DFT results

cubic ordered SnAs<sub>0.75</sub>P<sub>0.25</sub> (space group Pm-3m) by PBE+D3(BJ) => cell volume per atom 22.9 A^3/atom
BaAl4 (space group I4/mmm), Si substituting for Al (4-fold site), 2.08% Si by r²SCAN+rVV10 => DOS within ~0.4 eV of E<sub>F</sub> 0.253 states/eV per atom
orthorhombic GeSi<sub>5</sub> (space group Imm2), (100) face, H-passivated thin film, t = 3.9 Å by PBE0@PBE => computed E<sub>gap</sub> 3.57 eV
hexagonal Sc<sub>8</sub>Te (space group P-62m) by LAK (remark: doubtful: it includes the strain energy of another functional's geometry) => formation energy from the elements -0.28 eV/atom
BaSrF2Cl2 (space group Imma), I substituting for Cl (9-fold site), 1 in 8 by DFT-LDA (remark: doubtful: it includes the strain energy of another functional's geometry) => energy of substitution 1.51 eV
Sn<sub>4</sub>S<sub>2</sub>TeSe, two-dimensional crystal by r²SCAN => conduction band minimum below the vacuum level 3.37 eV
chalcopyrite CuInSe<sub>2</sub> (space group I-42d), (110) face, 10.2 Å thick layer by HSE => IP 5.65 eV [experimental value: CuInSe2 (I-42d): ionisation energy = 5.65 eV (single crystal, (011) face, photoelectron spectroscopy)]
Al2Cu (space group P2/m), (001) surface, 13.1 Å film by r²SCAN+rVV10 => DOS within ~0.2 eV of E<sub>F</sub> 0.341 states/eV per atom
Sn7ZnO8 (space group Cm) by PBE+D3(BJ) => computed E<sub>gap</sub> 0.75 eV
Al (space group Fm-3m), (110) surface, 8.5 Å film by GGA-PBE => DOS within ~0.2 eV of E<sub>F</sub> 0.537 states/eV per atom
η2-AlCu by GGA-PBEsol => formation energy from the elements -0.24 eV/atom [experimental value: formation enthalpy = -9.5 kcal/mol, or -0.206 eV/atom (298 K)]
hexagonal ordered In<sub>0.5</sub>Ga<sub>0.5</sub>Se (space group P6<sub>3</sub>mc) by PBE+D3(BJ) => cell volume per atom 26.8 A^3/atom
tetragonal ZrTaC<sub>2</sub> (space group P4/mmm), (110) face, 4.6 Å thick layer by r²SCAN => work function 2.99 eV
triclinic Zn<sub>6</sub>Se<sub>3</sub>Te<sub>2</sub>S (space group P1) by MACE-MPA-0 (machine-learned potential) => B<sub>0</sub> 60 GPa
monoclinic Mg<sub>4</sub>SnSi<sub>3</sub>N<sub>8</sub> (space group C2), Al<sub>Si</sub> center (site 2 of 2), site fraction 1/6 by GGA-PBE => a-axis lattice constant 6.646 Å, lattice parameter b 8.556 Å, lattice constant c 6.635 Å, average bond length at the dopant site (4 nearest neighbors) 1.919 Å, volume change per atom 1.518 %
monoclinic Ga<sub>4</sub>Al<sub>3</sub>As<sub>7</sub> (space group Cm), neutral V<sub>Al</sub> center (site 1 of 3), 42 atoms per supercell by DFT-LDA (remark: doubtful) => total magnetic moment per cell 0.154 Bohr magnetons, largest on-site spin moment 0.057 Bohr magnetons
monoclinic In<sub>2</sub>Ga<sub>2</sub>PSb<sub>3</sub> (space group Cm) by PBEsol+D3(BJ) (remark: doubtful: it includes the strain energy of another functional's geometry) => mixing energy relative to In<sub>4</sub>PSb<sub>3</sub> and Ga<sub>4</sub>PSb<sub>3</sub> in the Cm structure 18.33 meV per atom
rocksalt ScP, neutral H<sub>i</sub> center, supercell of 32 atoms, under scandium-rich conditions by GGA-PBE => E<sub>form</sub> 0.70 eV
orthorhombic Hf<sub>2</sub>TaNb<sub>2</sub>N<sub>5</sub> (space group Imm2) by GGA-PBE => DOS within ~0.4 eV of E<sub>F</sub> 0.375 states/eV per atom
cubic ordered Sn<sub>0.5</sub>Si<sub>0.5</sub> (space group F-43m) by PBE0@PBE => computed E<sub>gap</sub> 1.59 eV
monoclinic SbSn<sub>2</sub> (space group P2) by GGA-PBE => DOS within ~0.4 eV of E<sub>F</sub> 0.511 states/eV per atom
orthorhombic NbTi<sub>3</sub>Si<sub>4</sub> (space group Pmmm), neutral Si<sub>Ti</sub> center (site 2 of 3), 32-atom supercell, elemental reference states by GGA-PBE (remark: doubtful: it includes the strain energy of another functional's geometry) => E<sub>form</sub> 1.31 eV
triclinic Ga<sub>3</sub>Al<sub>3</sub>As<sub>2</sub>Sb<sub>4</sub> (space group P1), Sn<sub>Al</sub> center (next to 2 As and 2 Sb), site fraction 1/6 by GGA-PBEsol => computed HOMO-LUMO gap 0.000 eV
Au<sub>2</sub>InGa<sub>2</sub>, slab cut parallel to the (0001) plane, thickness: approx. 13 Å, indexing: ordered cell by DFT-LDA => work function 4.38 eV